{"compound": "PbZrO3 (PZO)", "space_group": "Amm2, No. 38", "method": "DD-r²SCANH with spin-orbit coupling", "calculated bandgap [eV]": 4.0}
{"compound": "NbTi8AlCa10Si10O50", "space_group": "P-1, No. 2", "system": "start: r²SCAN", "method": "GW (G0W0 from r²SCAN)", "calculated bandgap [eV]": 5.4}
{"compound": "Nb31RhN32", "space_group": "Pm-3m, No. 221", "method": "r2SCAN", "calculated bandgap [eV]": 0.0}
{"compound": "Ag2In2TeSe3", "space_group": "C2", "method": "HSE06", "calculated bandgap [eV]": 0.9}
{"compound": "WSn2O5", "space_group": "P21/c, No. 14", "method": "r2SCAN", "calculated bandgap [eV]": 2.3}
{"compound": "ordered Cd0.2Zn0.8S", "space_group": "P3m1, No. 156", "method": "DD-r²SCANH with spin-orbit coupling", "calculated bandgap [eV]": 3.1, "measured": "Cd0.2Zn0.8S (alloy, F-43m): band gap 3.25 eV (film, 190 nm, optical absorption)"}
{"compound": "Cs16Ag7Nd8NiBr48", "space_group": "I4/mmm", "method": "HSEsol", "remark": "4f levels left out", "calculated bandgap [eV]": 2.8}
{"compound": "TiPb4O10", "space_group": "P-1, No. 2", "method": "r2SCAN", "calculated bandgap [eV]": 0.4}
{"compound": "YO(OH)", "space_group": "P21/m", "method": "r²SCAN+rVV10", "calculated bandgap [eV]": 4.7}
{"compound": "Rb4BiSb(IO3)10", "space_group": "C2", "method": "r²SCANh", "calculated bandgap [eV]": 4.0}
{"compound": "CdTl2Cl8", "space_group": "C2/m, No. 12", "method": "r²SCAN+rVV10", "calculated bandgap [eV]": 2.2}
{"compound": "YKTe2", "space_group": "R-3m, No. 166", "method": "HSE06", "calculated bandgap [eV]": 2.0}